Calculated properties

CdHg2STe2 (space group Imm2), (100) surface, 6.7 Å film by HSE → IP 5.5 eV
palladium silver oxide Pd$_4$AgO$_8$ (space group C2/m), (110) surface plane, 10.4 Å film by AM05 → electron work function 6.4 eV
intermetallic Zr$_2$NbPt$_9$ (space group P4/mmm), neutral platinum vacancy defect ($\mathrm{Vac_{Pt}}$) (site 3 of 4), 24-atom cell by GGA-PBEsol (remark: doubtful: the average over energy may be far from the value at the Fermi level itself, and can even change the other way) → density of electronic states g(E) within roughly 0.4 eV on either side of the Fermi level 0.594 states/eV per atom
intermetallic CaPtAl (space group P4/nmm), strontium replacing calcium ($\mathrm{Sr_{Ca}}$), 1 in 8 by r²SCAN → density of electronic states g(E) within roughly 0.4 eV on either side of the Fermi level 0.491 states/eV per atom
Al$_2$B$_2$P$_3$Sb (space group R3m) by PET-OMat-S (machine-learned potential) → formation energy -0.2 eV/atom
Y2HfPt3Si4 (space group P-4m2), neutral Hf interstitial, 30-atom cell, from the pure elements by r²SCAN+SOC (remark: doubtful: it includes the strain energy of another functional's geometry) → formation enthalpy 3.2 eV
PrTeCl (space group P4/nmm) by PBEsol+U → calculated electronic band gap 0.2 eV
LaSnBi2 (space group P4/mmm), neutral Sn interstitial, 32-atom cell, from the pure elements by WC (remark: doubtful: the cell, or its vacuum, may be too small for this result) → formation enthalpy 2.0 eV
La2SeS (space group P4/mmm), Te substituting for S, 1 in 8 by GGA-PBEsol → energy of substitution 1.4 eV
cobalt nickel vanadium selenide CoNiV$_4$Se$_8$ (space group P$\bar{1}$) by MACE-MPA-0 (machine-learned potential) → polycrystalline shear wave velocity 2.552 km s⁻¹, θ$_D$ from the mean sound velocity 324.4 K
pyrite-type lead dioxide, scandium replacing lead ($\mathrm{Sc_{Pb}}$), 1 in 8 by HSE → calculated largest E$_g$ near the Fermi energy 0.283 eV, calculated gap between the highest occupied and lowest unoccupied levels 0.000 eV, net μ$_{spin}$ per cell 1 μ_B, highest spin moment of any atom 0.145 μ_B [lab value: undoped PbO2 (β, P42/mnm): optical gap 1.7 eV]
CdZn3S4 (space group R3m) by PBEsol+D3(BJ) → calculated largest E$_g$ near the Fermi energy 1.629 eV, calculated gap between the highest occupied and lowest unoccupied levels 1.629 eV [lab value: Cd0.25Zn0.75S (alloy, P63mc): band gap 3.2 eV (film, optical absorption)]
chromium carbide Cr$_{23}$C$_6$ (space group Fm$\bar{3}$m), cadmium replacing chromium ($\mathrm{Cd_{Cr}}$) (4-fold site), 1 in 23 by GGA-PBEsol → energy of substitution 1.9 eV
Bi$_2$OS$_2$ (space group Ibam) by r²SCAN → calculated largest E$_g$ near the Fermi energy 1.716 eV, calculated gap between the highest occupied and lowest unoccupied levels 1.716 eV [lab value: Bi2OS2 (P4/nmm): optical gap 0.99 eV (from a Tauc plot that assumes a direct transition, at an unstated temperature, by diffuse reflectance, on a powder)]
LaGa2Ge2 (space group P-3m1), neutral Ge interstitial, 30-atom cell, from the pure elements by PET-OMat-S (machine-learned potential) → formation enthalpy 0.8 eV
intermetallic HfTiIr$_4$Zn$_2$ (space group P4/mmm), neutral titanium on the iridium site ($\mathrm{Ti_{Ir}}$), 32-atom cell by WC → density of electronic states g(E) within roughly 0.4 eV on either side of the Fermi level 0.367 states/eV per atom